Simulation summary

With r²SCAN, we obtain for MgPb2S2Se (space group Immm) a V/N of 24.6 Å³/atom. Calculations on ZnScS2 (space group R-3m) with HISS yield a V/N of 17.5 Å³/atom. With r2SCAN+D3(BJ), we obtain for Ag2GaBSe4 (space group I-4) a V/N of 21.6 Å³/atom. With BEEF-vdW, we obtain for In2GaP2As (space group I-4m2) ((001)-plane biaxial strain: +1.5%) a V/N of 26.2 Å³/atom. Calculations on YN2 (space group C2/c) with r²SCAN yield a V/N of 12.6 Å³/atom. Calculations on CuF3 (space group P6_322) with BLYP+D3(BJ) yield a V/N of 11.1 Å³/atom. With OFR2, we obtain for AlN (space group P4_2/mnm) (at 12 GPa) a V/N of 10.3 Å³/atom. As measured, AlN (P63mc) at ambient pressure has a volume of 10.43 Å³/atom (diffraction). With PET-OMAD-S (machine-learned potential), we obtain for GaAl2N3 (space group Immm) a V/N of 8.7 Å³/atom. Calculations on tetragonal Cu2HgI4 (-3% axial strain in the [001] direction) with HSE yield a V/N of 34.0 Å³/atom. Experiment gives unstrained Cu2HgI4 (I-42m) a volume of 32.45 Å³/atom (diffraction). Calculations on Na2InGaH4 (space group Amm2) with r²SCAN yield a V/N of 16.1 Å³/atom. With r2SCAN+SOC, we obtain for NaPd2 (space group Fd-3m) a V/N of 17.7 Å³/atom. Calculations on AuAl3As2Se2 (space group P-4m2) with r²SCAN yield a V/N of 23.6 Å³/atom. With rVV10, we obtain for ZrMoS4 (space group Pmmn) (+1.2% axial strain in the [100] direction) a V/N of 20.5 Å³/atom. With AM05, we obtain for Sr4NiPtZn2N2 (space group I4/mmm) a V/N of 21.4 Å³/atom. With HISS+SOC, we obtain for ordered InP0.8Sb0.2 (space group Imm2) ((100)-plane biaxial strain: -3.6%) a V/N of 25.5 Å³/atom. Calculations on Cs2NbF4 (space group I4/mmm) with HSE (remark: doubtful: this method may have relaxed the cell to another structure than the given one) yield a V/N of 20.7 Å³/atom.